Calculated properties

Cu2SnSb (R-3m) by DFT (PBEsol) → volume per atom 19.0 Å³ per atom
CdI2-type SiS2 by vdW-DF3-opt2 → theoretical bandgap 1.31 eV
AgAu5In2 (I4/mmm) by HISS (remark: doubtful: it relaxed to a cell whose proportions differ from the given one's by over 8%) → DOS near EF (about ±0.2 eV) 0.256 states/eV per atom
Ba2CuO2F2 (I4/mmm) by HSE06 hybrid DFT → lowest Γ-point phonon frequency excluding acoustic modes (imaginary reported as negative) 81.60 cm⁻¹
SrCuGe (P63/mmc), under biaxial strain of +1.6% in the (11-20) plane by BEEF-vdW → volume per atom 24.9 Å³ per atom
NO2 (Im-3), under 2 GPa by HSE06+D3 (remark: without LO-TO splitting) → maximum zone-center phonon frequency (no LO-TO splitting) 1946 cm⁻¹ [experiment: NO2 (Im-3) at ambient pressure: highest zone-centre phonon 1724 cm⁻¹ (Raman)]
Ti2WNi (Fm-3m), [001] axis strained uniaxially by +1% by HSEsol+SOC → volume per atom 14.2 Å³ per atom
Cs2PtH2 (I4/mmm) by r2SCAN+SOC → volume per atom 26.3 Å³ per atom
GaAl2B2N5 (Imm2) by optPBE-vdW (remark: doubtful) → hole effective mass (harmonic mean over directions) 0.712 m0
LaInS2 (R-3m) by RPA@r2SCAN → ΔHf -1.64 eV per atom
TlIn4Cl2Br3 (C2/m) by r2SCAN meta-GGA → ΔHf -0.89 eV per atom
MgCdS2 (R-3m) by PET-OMAD-S (machine-learned potential) → ΔHf -0.79 eV per atom
Mg2Cd3S5 (R-3m), -1% biaxial strain in the (10-10) plane by r2SCAN meta-GGA → εs 21.1
AuZrAsO5 (C2/c) by r2SCAN meta-GGA → volume per atom 14.9 Å³ per atom
chalcopyrite ZnSiSb2 by DFT (PBEsol) → hole effective mass (harmonic mean over directions) 0.088 m0, arithmetic mean of the Voigt and Reuss shear moduli 32.12 GPa, Young's modulus (Voigt–Reuss–Hill average) 81.06 GPa, C11 86.61 GPa, C12 41.35 GPa, C13 42.26 GPa
B11 TiAu by PET-OMat-S (machine-learned potential) → lowest Γ-point phonon frequency excluding acoustic modes (imaginary reported as negative) 94.85 cm⁻¹
Sb3Te2 (R-3m) by r2SCAN meta-GGA → DOS near EF (about ±0.2 eV) 0.531 states/eV per atom
NaAuBaTeSe (P2), [010] axis strained uniaxially by -0.8% by r2SCAN meta-GGA → unit-cell edge length a 7.731 Å, unit-cell parameter b 5.139 Å, lattice parameter c 8.626 Å, D_calc 5.679 g cm⁻³, mean nearest-neighbour (NN) spacing 2.756 Å, minimum distance from Na to its nearest neighbors 3.028 Å
SnGe8C (R3m) by HISS → theoretical bandgap 0.00 eV
Ba2GeSe4 (Ama2), under biaxial strain of -1.6% in the (001) plane by DFT (PBEsol) → lowest Γ-point phonon frequency excluding acoustic modes (imaginary reported as negative) 29.40 cm⁻¹, ⟨ε∞⟩ 6.417, long-wavelength index of refraction (isotropic average) 2.533
BiTeF (P63mc) by r2SCAN+D3(BJ)-ATM → volume per atom 27.1 Å³ per atom
Zr2InSn (P4/mmm) by r2SCAN meta-GGA (remark: doubtful) → c-axis unscreened plasma energy 3.446 eV
RuNiCu (P3m1) by HSE06 hybrid DFT → ΔHf 0.28 eV per atom
Y2Zn (I4/mcm) by DFT (PBEsol) → volume per atom 25.8 Å³ per atom
PdPt3Al8 (Pm-3m) by SCAN+rVV10 → volume per atom 16.7 Å³ per atom
Ga2Al2N3Sb (Cmm2) by PET-OMAD-S (machine-learned potential) → bulk modulus B 122 GPa
Ba2NiN2 (Fmmm) by r2SCAN+rVV10 → total magnetic moment per atom 0.00 μB/atom
bismuthinite (Bi2S3), [001] axis strained uniaxially by -2.4% by DD-RSH-CAM+SOC → theoretical bandgap 1.37 eV [experiment: unstrained Bi2S3 (Pnma): band gap 1.3 eV (direct)]
Cu3VSe3Te (R3m) by DFT (PBEsol) → theoretical minimum direct band gap 1.127 eV
NaLaTe2 (R-3m) by r2SCAN+D3(BJ) → theoretical minimum direct band gap 2.479 eV
Ti2NAs (R3m) by r2SCAN meta-GGA → basal-plane resistivity scaling figure of merit (ρ0λ) 37.39 10⁻¹⁶ Ω m², ρλ product along [001] 42.35 10⁻¹⁶ Ω m²
SiO2 (C2221), +2.4% [100]/[010] shear strain by HSE06 hybrid DFT → theoretical minimum direct band gap 7.518 eV [experiment: unstrained SiO2 (P42/mnm): optical gap 8.75 eV (single crystal, 290 K, optical absorption threshold)]